First-principles data

| Crystal | Space group | System | Functional | Remark | me* [m0] | experiment |
|---|---|---|---|---|---|---|
| In2SeS | P63mc | - | PW91 | - | 0.10 | - |
| α-SnSe | Pnma | sheet, 2 layers | LAK | doubtful | 0.16 | - |
| Hf3SnZr4S16 | C2/m, no. 12 | - | PBE+D3(BJ) | doubtful | 0.51 | - |
| Na3Y2InS6 | C2/m, no. 12 | - | GGA-PBEsol | - | 0.55 | - |
| Li4CdP2 | R-3m | - | GGA-PBE | doubtful | 0.49 | - |
| ordered ZnSi0.5Ge0.5N2 | Pc, no. 7 | - | GGA-PBE | - | 0.23 | - |
| 1T-SnSe2 | - | 2D form, layer count 5 | PBE+D3(BJ) | - | 0.32 | - |
| Li2HfWO6 | R3, no. 146 | - | GGA-PBE | doubtful | 1.26 | - |
| ordered In0.5Ga0.5AlO3 | Cm, no. 8 | - | GGA-PBE | - | 0.28 | - |
| CdCl2 | R-3m, no. 166 | 2D form, layer count 2 | r²SCAN+D4 | - | 0.41 | - |
| Hf2ZrS4Te2 | C2/m, no. 12 | 2D form, 1 monolayer | r²SCAN | - | 0.45 | - |
| Zr3Si3N8 | R3, no. 146 | - | GGA-PBEsol | doubtful | 1.07 | - |
| HfZrSiGeO8 | I-4 | - | r²SCAN | - | 2.35 | - |
| CsLi2AuS2 | C2/m | - | LDA | - | 0.54 | - |
| B2Al2AsPSb2 | R3m, no. 160 | - | PW91 | - | 0.33 | - |
| ScGe2SbSe5 | P3m1 | sheet, 1 layer | LDA | - | 0.94 | - |
| Rb4PbCl6 | R-3c, no. 167 | - | GGA-PBE | - | 2.59 | - |
| ordered As2S1.5Se1.5 | Cm, no. 8 | - | PBE+D3(BJ) | - | 0.17 | - |
| Al8N2As4SbP | Fmm2, no. 42 | - | TPSS | - | 0.14 | - |
| Sb2Cl3I3 | P31m | - | LDA | - | 0.38 | - |
| stibnite-type Bi2S3 | - | - | r²SCAN+D3(BJ) | - | 0.40 | electron mass 0.76 m_e (polycrystal, 3.4e+19 carriers per cm³, 295 K) |
| CdAl2S4 | C2, no. 5 | - | mBJ | - | 0.34 | - |
| ordered Sc0.5In0.5N | P2/m, no. 10 | - | GGA-PBEsol | - | 0.43 | - |
| Sr2ZrSnO6 | P4/mbm, no. 127 | - | GGA-PBEsol | - | 0.37 | - |